HSEsol+SOC gives MoVB4 (P6/mmm) an average DOS within approximately ±0.2 eV of the Fermi level of 0.298 states/eV per atom. DFT (LDA) gives Sc4Sb3Se (Pm-3m) an average DOS within approximately ±0.2 eV of the Fermi level of 0.293 states/eV per atom, a G_Hill of 45.99 GPa, a polycrystalline Young's modulus (Hill) of 116.2 GPa, a C11 of 195.3 GPa, a C12 of 24.82 GPa and a C44 of 29.63 GPa. DFT-PBEsol predicts that SiGe4C (P3m1) has an average DOS within approximately ±0.2 eV of the Fermi level of 0.099 states/eV per atom. rVV10 predicts that Sr2CuZn (R3m) (+3.6% uniaxial strain along [11-20]) has an average DOS within approximately ±0.2 eV of the Fermi level of 0.678 states/eV per atom and an average band velocity magnitude at EF of 4.922 10⁵ m/s. r2SCAN+SOC predicts that GaNb5 (Cmmm) has an average DOS within approximately ±0.2 eV of the Fermi level of 0.846 states/eV per atom. optB88-vdW predicts that W2O2IBr3 (P1) has an average DOS within approximately ±0.2 eV of the Fermi level of 0.285 states/eV per atom. r2SCAN+rVV10 predicts that AlZn3Ni4 (I4/mmm) (under 2.5 GPa pressure) has an average DOS within approximately ±0.2 eV of the Fermi level of 0.327 states/eV per atom. DFT-r2SCAN predicts that TiWSiGe3 (Amm2) has an average DOS within approximately ±0.2 eV of the Fermi level of 0.351 states/eV per atom, a free-carrier plasma energy averaged over all directions of 5.097 eV and a product of resistivity and electron mean free path, averaged over directions of 13.27 10⁻¹⁶ Ω m². DFT-r2SCAN gives Cu2AgTa (Fm-3m) an average DOS within approximately ±0.2 eV of the Fermi level of 0.376 states/eV per atom, an average band velocity magnitude at EF of 4.720 10⁵ m/s, a free-carrier plasma energy averaged over all directions of 4.061 eV and a product of resistivity and electron mean free path, averaged over directions of 15.36 10⁻¹⁶ Ω m². rev-vdW-DF2 predicts that PdPt (I4_1/amd) has an average DOS within approximately ±0.2 eV of the Fermi level of 1.981 states/eV per atom, an average band velocity magnitude at EF of 2.768 10⁵ m/s and an energy relative to the CuPt-type phase of 15.95 meV per atom. DFT (LDA) predicts that CuV2CS2 (P3m1) has an average DOS within approximately ±0.2 eV of the Fermi level of 0.469 states/eV per atom. DFT-r2SCAN gives TiP-type ZrAs (P63/mmc) (at 10 GPa) an average DOS within approximately ±0.2 eV of the Fermi level of 0.284 states/eV per atom. DFT-HSE06 gives TaTiC (R3m) an average DOS within approximately ±0.2 eV of the Fermi level of 0.495 states/eV per atom and an average band velocity magnitude at EF of 4.958 10⁵ m/s. DFT-r2SCAN predicts that MgY2Cu (P4/mmm) has an average DOS within approximately ±0.2 eV of the Fermi level of 0.720 states/eV per atom, an average band velocity magnitude at EF of 3.932 10⁵ m/s, a free-carrier plasma energy averaged over all directions of 3.925 eV, an intraband plasma frequency ωp (E ∥ ab) of 3.928 eV, a ħω_p,c of 3.921 eV and a product of resistivity and electron mean free path, averaged over directions of 15.70 10⁻¹⁶ Ω m². BEEF-vdW predicts that SnPdLa (P-6m2) has an average DOS within approximately ±0.2 eV of the Fermi level of 0.470 states/eV per atom and an average band velocity magnitude at EF of 4.554 10⁵ m/s. LAK gives IrTiGe (F-43m) an average DOS within approximately ±0.2 eV of the Fermi level of 1.421 states/eV per atom, an average band velocity magnitude at EF of 2.337 10⁵ m/s, a free-carrier plasma energy averaged over all directions of 3.852 eV and a product of resistivity and electron mean free path, averaged over directions of 9.137 10⁻¹⁶ Ω m². r2SCAN+rVV10 gives NiLa2C2 (I4/mmm) an average DOS within approximately ±0.2 eV of the Fermi level of 1.025 states/eV per atom. DFT-r2SCAN gives PdPtRuNb (Pmmm) an average DOS within approximately ±0.2 eV of the Fermi level of 0.676 states/eV per atom and an average band velocity magnitude at EF of 3.585 10⁵ m/s. N12 predicts that Cu3Ba2S5 (Cmmm) (+1% equibiaxial strain in (001)) has an average DOS within approximately ±0.2 eV of the Fermi level of 0.341 states/eV per atom, a strain energy of 1.926 meV per atom and a mean in-plane normal stress in the tension-positive convention of 1.560 GPa. PBEsol+D3(BJ) gives AlSrF6 (Fm-3m) (+2.4% equibiaxial strain in (001)) an average DOS within approximately ±0.2 eV of the Fermi level of 1.685 states/eV per atom, a strain energy of 7.379 meV per atom and a mean in-plane normal stress in the tension-positive convention of 2.821 GPa. DFT-PBEsol gives GaNiFeMn (F-43m) (under 5 GPa pressure) an average DOS within approximately ±0.2 eV of the Fermi level of 0.617 states/eV per atom, an average band velocity magnitude at EF of 1.606 10⁵ m/s, a spin polarization P close to the Fermi level of 82.10 % and a highest spin magnetic moment among all atomic sites of 2.679 Bohr magnetons. DFT (LDA) gives ReHfSi (P-62m) an average DOS within approximately ±0.2 eV of the Fermi level of 0.262 states/eV per atom. revTPSS gives MgTi (P4/nmm) an average DOS within approximately ±0.2 eV of the Fermi level of 0.580 states/eV per atom. DFT-r2SCAN gives InZnGa6 (P4/mmm) an average DOS within approximately ±0.2 eV of the Fermi level of 0.318 states/eV per atom. DFT (LDA) predicts that NiCuW2 (P4/mmm) has an average DOS within approximately ±0.2 eV of the Fermi level of 0.946 states/eV per atom and an average band velocity magnitude at EF of 3.510 10⁵ m/s. sX-LDA gives Pt4HfYGe2 (P-6m2) an average DOS within approximately ±0.2 eV of the Fermi level of 0.232 states/eV per atom. DFT (LDA) predicts that MoSi (P2_13) has an average DOS within approximately ±0.2 eV of the Fermi level of 0.662 states/eV per atom. r2SCAN-L predicts that palladium (ε_[111] = +0.8%, uniaxial) has an average DOS within approximately ±0.2 eV of the Fermi level of 2.310 states/eV per atom, an average band velocity magnitude at EF of 2.733 10⁵ m/s, a free-carrier plasma energy averaged over all directions of 6.987 eV, an intraband plasma frequency ωp (E ∥ ab) of 7.048 eV, a ħω_p,c of 6.863 eV and a product of resistivity and electron mean free path, averaged over directions of 4.559 10⁻¹⁶ Ω m². As measured, unstrained Pd (Fm-3m) has a plasma energy of 5.46 eV (Drude fit by eye to infrared optical constants), a plasma energy of 5.5 eV and a plasma energy of 5.67 eV (from infrared Drude fit, optical). r2SCAN+SOC predicts that NbYP2 (R-3m) (lattice fixed to that of YHfP2) has an average DOS within approximately ±0.2 eV of the Fermi level of 0.399 states/eV per atom and an average band velocity magnitude at EF of 4.278 10⁵ m/s. DFT-r2SCAN predicts that VNi2AgS4 (P-42m) has an average DOS within approximately ±0.2 eV of the Fermi level of 0.540 states/eV per atom, a spin polarization P close to the Fermi level of -97.51 % and a highest spin magnetic moment among all atomic sites of 0.754 Bohr magnetons. DFT-HSE06 predicts that Ti6AlSb2 (P-62m) has an average DOS within approximately ±0.2 eV of the Fermi level of 0.210 states/eV per atom. AM05 gives Al3CoPt2 (P4/mmm) (+1.5% strain along [110], no Poisson relaxation) an average DOS within approximately ±0.2 eV of the Fermi level of 0.576 states/eV per atom.